Computed values

[PET-OMat-S+D3(BJ) (machine-learned potential)] C6H2Br2N2O (P2_12_12_1, orthorhombic), external pressure of 1 GPa: V/N = 13.2 Å3/atom; vs expt.: C6H2Br2N2O (P212121) at ambient pressure: volume = 13.87 Å³/atom (200 K, diffraction)
[GGA-PBEsol] YCo2As2 (I4/mmm, tetragonal): enthalpy of formation = -0.78 eV/atom
[MACE-MPA-0 (machine-learned potential)] ordered Ge0.8Sn0.2O (I4, tetragonal): V/N = 15.2 Å3/atom
[TM] α-PbO2-type MgH2, [010] axis strained uniaxially by +1.6%: hole effective mass m_h* harmonically averaged over directions = 1.268 mₑ, elastic strain energy = 0.429 meV atom⁻¹, σ_uniaxial (tensile > 0) = 1.131 GPa
[PET-MAD-S 1.6 (machine-learned potential)] CdZrN2 (I41/amd) (remark: without LO-TO splitting): maximum zone-center phonon frequency (no LO-TO splitting) = 511 cm⁻¹
[RPA@r²SCAN] TeOBr4 (I4/m, tetragonal): enthalpy of formation = -0.34 eV/atom
[GGA-PBEsol] Zr3ScPt4Pd8 (I4/mmm, tetragonal): electronic density of states near the Fermi level (within about 0.4 eV) = 0.246 states/eV per atom
[r²SCAN] KTaF6 (R-3m, rhombohedral) (remark: doubtful): hole effective mass m_h* harmonically averaged over directions = 4.831 mₑ
[r²SCAN+rVV10] Cr3W6Mo2 (C2/m, monoclinic): electronic density of states near the Fermi level (within about 0.4 eV) = 0.618 states/eV per atom
[DFT-LDA] Hf2Zr2SSe7 (P3m1), -1.5% biaxial strain in the (0001) plane (remark: doubtful: the gap is so narrow that the bands may be crossed or inverted): calculated direct gap E_g,dir = 0.965 eV
[GGA-PBEsol] NbZn2Co (P4/mmm, tetragonal): electronic density of states near the Fermi level (within about 0.2 eV) = 0.819 states/eV per atom, average electron speed at the Fermi level = 3.752 10⁵ m/s
[r²SCAN] Ni3Au4 (I4/mmm, tetragonal), +2.4% axial strain along [100] at fixed cross-section: net spin moment = 0.21 μB per atom
[r²SCAN] Ag3Ga (Pm-3m, cubic): ρ = 9.634 g/cm^3, nearest-neighbor distance averaged over all atoms = 2.883 angstrom, lattice parameter along the a axis = 4.077 angstrom, mean Ga-site bond distance (CN = 12) = 2.883 angstrom
[r²SCAN] Cu6Hf2TaAs6 (P-31m), -1.5% biaxial strain in the (11-20) plane: lattice strain Δd/d_0 of the (11-20) planes = 1.569 %
[optB88-vdW] V3GaC (Cmcm, orthorhombic), external pressure of 6 GPa: electronic density of states near the Fermi level (within about 0.2 eV) = 0.607 states/eV per atom
[PET-MAD-S 1.6 (machine-learned potential)] In8PAs4Sb3 (R3m, rhombohedral): enthalpy of formation = -0.30 eV/atom
[HSE] Mg2Sn2PAs3 (Amm2) (remark: doubtful: it includes the strain energy of another functional's geometry): ΔE vs. C2 order = 74.55 meV atom⁻¹
[GGA-PBEsol] Ba3Mg2Cu2As4 (P-3m1, trigonal): calculated direct gap E_g,dir = 0.554 eV
[r²SCAN] CsGa5S8 (C2/m, monoclinic): mean first-shell distance ⟨R⟩ for the Ga site = 2.462 angstrom
[HSE06+D3(BJ)] CaZnAsI (R-3m), +1.8% shear strain between [1-100] and [0001]: calculated bandgap = 1.54 eV
[GGA-PBEsol] AlB4N5 (Imm2, orthorhombic): minimum optical phonon frequency ω_min at the Γ point (imaginary modes negative) = 292.5 cm⁻¹, photon energy at which the absorption coefficient reaches 10 μm⁻¹ = 6.789 eV, R(589 nm) = 14.41 %, index of refraction at 589 nm = 2.224, extinction coefficient at 589 nm = 0.000, index of refraction at 193 nm = 2.690
[r²SCAN+SOC] Nb5C4N (R-3m, rhombohedral), external pressure of 10 GPa: V/N = 10.8 Å3/atom
[GGA-PBEsol] Sr6IrO (P-31m, trigonal): enthalpy of formation = -0.63 eV/atom
[HSE12] W18O49 (P2/m, monoclinic), -0.75% equibiaxial strain in (001): electronic density of states near the Fermi level (within about 0.4 eV) = 0.144 states/eV per atom, elastic strain energy = 2.551 meV atom⁻¹, ⟨σ_∥⟩ (tension positive) = -4.132 GPa
[HSE] AlS (Pnnm, orthorhombic): calculated bandgap = 2.68 eV
[evGW0@r²SCAN] Y2ScInN4 (Fmmm): calculated bandgap = 1.75 eV
[r²SCAN] Ta2Nb2MoP5 (P-6m2, hexagonal), P-6m2-ordered, unlike-pair fraction 13%: lattice parameter along the a axis = 3.308 angstrom, c-axis lattice parameter = 16.44 angstrom, ρ = 8.508 g/cm^3, nearest-neighbor distance averaged over all atoms = 2.514 angstrom
[r²SCAN+D3(BJ)] GeSn3S6Te2 (P3m1, trigonal): ρ = 4.997 g/cm^3, nearest-neighbor distance averaged over all atoms = 2.609 angstrom, lattice parameter along the a axis = 3.693 angstrom, c-axis lattice parameter = 24.65 angstrom, mean Ge-site bond distance (CN = 3) = 2.496 angstrom
[GW (G₀W₀@PBE)] ordered Hf0.5Zr0.5O2 (P-4m2, tetragonal), +2.4% biaxial strain in (001), no Poisson relaxation: calculated direct gap E_g,dir = 5.508 eV
[HSE12s] Pd3Au2Ga2 (C2/m, monoclinic), [001] axis strained uniaxially by -3% (remark: doubtful: the cells may differ in a second way, such as a distortion that only some of them made, so their differences needn't come from the stated change): V/N = 15.9 Å3/atom
[r²SCAN] Rh4P4Se3S (R3, rhombohedral): hole effective mass m_h* harmonically averaged over directions = 0.385 mₑ
[PET-OMat-S (machine-learned potential)] Ag5Tl3 (C2/m, monoclinic) (remark: doubtful: it relaxed to a cell whose proportions differ from the given one's by over 8%): minimum optical phonon frequency ω_min at the Γ point (imaginary modes negative) = 29.07 cm⁻¹